{"formula": "MgPbSe3Sn", "sg": "P3m1", "case": "(11-20) facet, 10.3 Å film", "xc": "HISS", "calculated band gap [eV]": 1.27}
{"formula": "In3Sc2", "sg": "P4/m", "case": "(100) facet, 3.5 Å film", "xc": "DFT-r2SCAN", "remark": "doubtful", "density of electronic states g(E) within roughly 0.2 eV on either side of the Fermi level [states/eV per atom]": 0.963}
{"formula": "Cl6Rb2Ta", "sg": "Fm-3m", "case": "(111) facet, 23.0 Å film", "xc": "DFT-PBEsol", "E_vac − EF [eV]": 3.40}
{"formula": "CuNbRu2Ta2", "sg": "P4mm", "case": "(110) facet, 4.3 Å film", "xc": "DFT-r2SCAN", "mean NN distance [Å]": 2.537, "vertical distance between the film's topmost and bottommost nuclei [Å]": 2.325, "closest atom–atom distance [Å]": 2.517}
{"formula": "F7HO2V4", "sg": "P1", "xc": "HISS", "V/N [Å^3/atom]": 11.6}
{"formula": "MgNiPd3Pt4", "sg": "Fmm2", "xc": "DFT-HSE06", "remark": "doubtful", "formation energy [eV atom⁻¹]": -0.38}
{"formula": "Al5As2P3", "sg": "Cm", "xc": "PBEsol+D3(BJ)", "mh* (harmonic average over directions) [m_0]": 0.337}
{"formula": "Ag2La3Zn", "case": "(110) slab, about 11 Å thick ({110} on the underlying cubic axes)", "xc": "DFT-HSE06", "density of electronic states g(E) within roughly 0.2 eV on either side of the Fermi level [states/eV per atom]": 0.816}
{"formula": "AgY4", "sg": "I4/m", "case": "neutral V_Ag, 25-atom cell, Ag-rich", "xc": "DFT-HSE06", "remark": "doubtful: it includes the strain energy of another functional's geometry", "formation energy [eV]": 1.41}
{"formula": "Al3In3N5P", "sg": "Cm", "xc": "DFT-HSE06", "calculated energy gap between occupied and unoccupied states [eV]": 0.000}
{"formula": "HfTiCrSi2", "sg": "Cmmm", "xc": "DFT-HSE06", "calculated band gap [eV]": 0.00}
{"formula": "Mg3Zn4S2Se5", "sg": "R3m", "case": "neutral Mg vacancy (next to 1 S and 3 Se), 42-atom cell", "xc": "HSE12s", "calculated max. energy gap near EF [eV]": 2.232, "total spin moment per cell [μ_B]": 1.998, "highest spin magnetic moment among all atomic sites [μ_B]": 0.448}
{"formula": "La2O7Sn2", "sg": "Fd-3m", "case": "Cd_Sn, 1 in 8", "xc": "PBEsol+D3(BJ)", "remark": "doubtful: it includes the strain energy of another functional's geometry", "ΔE_sub [eV]": 5.77}
{"formula": "In2S3", "sg": "Fddd", "experiment": "In2S3 (R-3c): volume 21.83 Å³/atom (diffraction)", "xc": "DFT-r2SCAN", "V/N [Å^3/atom]": 23.1}
{"formula": "AlAs4Ga10InSb8", "sg": "P1", "xc": "PET-OMat-S (machine-learned potential)", "formation energy [eV atom⁻¹]": -0.18}
{"formula": "SeTe", "sg": "P2_12_12_1", "case": "(010) facet, 9.9 Å film", "xc": "DFT-r2SCAN", "density of electronic states g(E) within roughly 0.2 eV on either side of the Fermi level [states/eV per atom]": 0.263}